monoclinic RbKLaYO4 in P2/m | HSE06+BSE | refractive index at 589 nm with excitons: 1.997
filled β-cristobalite-type CsTaN2 in Fd-3m | HSE06+BSE | refractive index at 589 nm with excitons: 2.802
tetragonal ZnGa2SiN4 in I-42m | G0W0+BSE | refractive index at 589 nm with excitons: 2.239
hexagonal NaLuO2 in P63/mmc, +2% axial strain in the [1-100] direction | HSE06+BSE | refractive index at 589 nm with excitons: 1.996
Ruddlesden-Popper dibarium stannate, +2% axial strain in the [110] direction | HSE06+BSE | refractive index at 589 nm with excitons: 2.141
HfO2 in P42/nmc, +1.8% shear strain between [001] and [110] | HSE06+BSE | refractive index at 589 nm with excitons: 2.248 [lab value: unstrained HfO2 (phase not stated): refractive index = 1.95 (infrared)]
zinc aluminate spinel, -2.25% axial strain in the [111] direction | HSE06+BSE | refractive index at 589 nm with excitons: 1.829 [lab value: unstrained ZnAl2O4 (spinel, Fd-3m): refractive index = 1.782 (at 589 nm)]
wurtzite BAs in P63mc, at 16 GPa | HSE06+BSE | refractive index at 589 nm with excitons: 3.245 [lab value: BAs (zincblende, F-43m) at ambient pressure: refractive index = 3.04 (at 908 nm)]
orthorhombic HfSnO4 in Cmmm, 1/1 superlattice | HSE06+BSE | refractive index at 589 nm with excitons: 2.085
tetragonal BeZnSe2 in P-4m2, +1% axial strain in the [001] direction | HSE06+BSE | refractive index at 589 nm with excitons: 2.736
monoclinic ordered Ga0.25Al0.75N in C2/m, -0.5% isotropic strain within the (001) plane | HSE06+BSE | refractive index at 589 nm with excitons: 2.397
CdGe2O5 in C2/c | HSE06+BSE | refractive index at 589 nm with excitons: 1.985
tetragonal B4CO4 in I-4, under an applied pressure of 2.5 GPa | HSE06+BSE | refractive index at 589 nm with excitons: 1.953
orthorhombic ordered Ba0.75Sr0.25HfO3 in Amm2, +3.6% equibiaxial strain in (001), other strain components zero | HSE06+BSE | refractive index at 589 nm with excitons: 2.167
tetragonal SrGa2SiN4 in I-42m, keeping the CaGa2SiN4 lattice | HSE06+BSE | refractive index at 589 nm with excitons: 2.433
monoclinic TlLiZn3O4 in Cm | HSE06+BSE | refractive index at 589 nm with excitons: 2.499
monoclinic BeMg3SeTeS2 in Cm, -1.6% axial strain in the [010] direction | HSE06+BSE | refractive index at 589 nm with excitons: 2.501
orthorhombic SrSnO3 (strontium tin oxide) in Cmcm | G0W0+BSE | refractive index at 589 nm with excitons: 1.987
hexagonal LuTlSSe in P-6m2 | HSE06+BSE | refractive index at 589 nm with excitons: 3.196
GaSiO3 in P-31m | HSE06+BSE | refractive index at 589 nm with excitons: 1.905
trigonal Mg2SiO4 (dimagnesium silicate) in P-3m1 | HSE06+BSE | refractive index at 589 nm with excitons: 1.752 [lab value: Mg2SiO4 (forsterite): refractive index = 1.67 (at 589 nm, single value for birefringent crystal)]
zinc-blende AlAs in F-43m, +0.75% biaxial strain in the (001) plane | HSE06+BSE | refractive index at 589 nm with excitons: 3.431 [lab value: unstrained AlAs (zincblende, F-43m): refractive index = 3.2 (298 K)]
tetragonal GaAl2BN4 in I-42m, -2% isotropic strain within the (001) plane | HSE06+BSE | refractive index at 589 nm with excitons: 2.280
monoclinic ordered In0.5Al0.5GaO3 in Cm | G0W0+BSE | refractive index at 589 nm with excitons: 1.877
trigonal RbK2I3 in P-3m1 | HSE06+BSE | refractive index at 589 nm with excitons: 1.928
SrIn2O4 in P21/m | HSE06+BSE | refractive index at 589 nm with excitons: 2.077
Sr2Sc2O5 in C2/m, at 10 GPa | G0W0+BSE | refractive index at 589 nm with excitons: 2.071
orthorhombic SnO (stannous oxide) in Pmn21, +2% equibiaxial strain in (001), other strain components zero | HSE06+BSE | refractive index at 589 nm with excitons: 3.035 [lab value: unstrained SnO (P4/nmm): refractive index = 2.78 (at 589 nm)]
tetragonal ordered Ga0.5Al0.5N in P4/nmm, under an applied pressure of 2.5 GPa | HSE06+BSE | refractive index at 589 nm with excitons: 2.424
AlN (aluminium nitride), -1.2% isotropic strain within the (10-10) plane | HSE06+BSE | refractive index at 589 nm with excitons: 2.217 [lab value: unstrained AlN (wurtzite, P63mc): refractive index = 2.2 (300 K)]
tetragonal BeZnS2 in P-4m2, ε = +3% along [001], all other strain components zero | HSE06+BSE | refractive index at 589 nm with excitons: 2.581
Ba2SiO4 in I4/mmm | HSE06+BSE | refractive index at 589 nm with excitons: 2.120 [lab value: Ba2SiO4 (Pnma): refractive index = 1.83 (at 589 nm, greatest principal value, immersion)]